{"formula": "Al2NiTi", "sg": "Cmcm, No. 63", "case": "at the lattice parameters of ScNiAl2", "xc": "BEEF-vdW", "theoretical band gap [eV]": 0.00}
{"formula": "CdMg3Te4", "sg": "P-43m, No. 215", "case": "uniaxially strained by -1.5% along [111]", "xc": "HSE06", "theoretical band gap [eV]": 2.64, "experiment": "CdMg3Te4 (alloy, F-43m): band gap 2.8 eV (film)"}
{"formula": "MnGaSi", "sg": "P4/nmm", "xc": "HSE06", "theoretical band gap [eV]": 1.71}
{"formula": "CuScS2", "sg": "R-3m, No. 166", "xc": "r2SCAN", "lowest zone-center optical phonon frequency (negative if imaginary) [cm^-1]": 77.32, "mean clamped-ion dielectric constant": 6.644, "orientationally averaged refractive index in the long-wavelength limit": 2.578}
{"formula": "Ga2Ti4VTa", "sg": "I4/mmm, No. 139", "case": "-1% biaxial strain parallel to (001)", "xc": "PBEsol", "lowest zone-center optical phonon frequency (negative if imaginary) [cm^-1]": 82.82}
{"formula": "Ga3BNSb3", "sg": "Amm2, No. 38", "case": "at the lattice parameters of Ga3BNAs3", "xc": "PBEsol", "theoretical band gap [eV]": 0.00}
{"formula": "Mg5S3Se2", "sg": "Cm, No. 8", "xc": "PBEsol", "theoretical band gap [eV]": 2.72}
{"formula": "Sn4Co2Pd", "sg": "R-3m, No. 166", "xc": "LDA", "density of states N(E) averaged over approximately E_F ± 0.2 eV [states/eV per atom]": 0.607}
{"formula": "BeMgGe2As4", "sg": "I-4, No. 82", "xc": "HSE06", "theoretical band gap [eV]": 1.27}
{"formula": "Be2Li3NaS4", "sg": "Cm, No. 8", "case": "under 8 GPa pressure", "xc": "HSE06", "remark": "without LO-TO splitting", "highest optical phonon frequency at Γ [cm^-1]": 674}
{"formula": "AlGa3Ca", "sg": "I4mm, No. 107", "xc": "SevenNet-0 (machine-learned potential)", "remark": "without LO-TO splitting", "highest optical phonon frequency at Γ [cm^-1]": 295}
{"formula": "Al2PdFe", "sg": "P4/mmm, No. 123", "xc": "PBEsol", "c13 [GPa]": 127.4, "c33 [GPa]": 289.5, "c44 [GPa]": 113.6, "Poisson's ratio (Voigt–Reuss–Hill average)": 0.265, "longitudinal wave velocity of the polycrystalline aggregate [km/s]": 6.708, "transverse acoustic velocity v_T in polycrystalline form [km/s]": 3.792}
{"formula": "InGa3As3N", "sg": "Pm", "xc": "HSE06", "E_form [eV atom⁻¹]": -0.30}
{"formula": "Ge4C", "sg": "R3m, No. 160", "case": "+2% biaxial strain parallel to (0001)", "xc": "GFN1-xTB (tight binding)", "density of states N(E) averaged over approximately E_F ± 0.2 eV [states/eV per atom]": 0.136, "ΔE vs. the undeformed cell [meV atom⁻¹]": 6.875, "mean in-plane stress (negative in compression) [GPa]": 2.820}
{"formula": "L12 Cu3Pd", "case": "under 3 GPa pressure", "xc": "r2SCAN", "remark": "without LO-TO splitting", "highest optical phonon frequency at Γ [cm^-1]": 253}
{"formula": "YLiS2", "sg": "I4_1/amd, No. 141", "case": "+1.6% biaxial strain parallel to (001)", "xc": "r2SCAN", "remark": "without LO-TO splitting", "highest optical phonon frequency at Γ [cm^-1]": 274}
{"formula": "K4IClBr2", "sg": "I-4", "case": "+1.5% biaxial strain in the (001) plane", "xc": "PBEsol", "volume [Å3/atom]": 49.1}
{"formula": "ZnAuZrHf", "sg": "P4mm, No. 99", "xc": "PBEsol", "Debye temperature Θ_D from the average sound velocity [K]": 192.1}
{"formula": "ZnMoO4", "sg": "I41/a", "xc": "DD-RSH-CAM", "theoretical band gap [eV]": 4.24, "experiment": "ZnMoO4 (wolframite, P2/c): band gap 3.22 eV"}
{"formula": "Pt3Y2Si", "sg": "R-3m, No. 166", "case": "at the lattice parameters of Y2Rh3Si", "xc": "r2SCAN", "phonon-limited basal-plane resistivity at 300 K [uOhm cm]": 30.97, "ρ_c (phonon-limited, 300 K) [uOhm cm]": 12.07, "λ": 0.463, "electron MFP at 300 K [nm]": 7.022}
{"formula": "LaPtCuGa", "sg": "R3m", "xc": "vdW-DF2", "density of states N(E) averaged over approximately E_F ± 0.2 eV [states/eV per atom]": 0.622, "Fermi velocity averaged over the Fermi surface [10⁵ m/s]": 4.827}
{"formula": "Al5P3BiSb", "sg": "R3m, No. 160", "case": "+1.8% [1-100]/[0001] shear strain", "xc": "HSE06", "remark": "doubtful", "theoretical band gap [eV]": 0.28}
{"formula": "fluorite-type SrCl2", "xc": "PBE0", "theoretical band gap [eV]": 7.25, "experiment": "band gap 7.5 eV"}
{"formula": "zinc-blende GaSb", "case": "under 4 GPa pressure", "xc": "PBEsol", "a-axis length [Å]": 5.979, "volumetric mass density [g/cc]": 5.950, "mean NN distance [Å]": 2.589, "d_min(Sb–first shell) [Å]": 2.589, "longest center-to-vertex distance in the Sb coordination polyhedron [Å]": 2.589, "volumetric strain [%]": -6.378, "experiment": "GaSb (F-43m) at ambient pressure: density 5.61 g/cm³ (300 K); GaSb (diamond-like, F-43m) at ambient pressure: a = 6.095 Å"}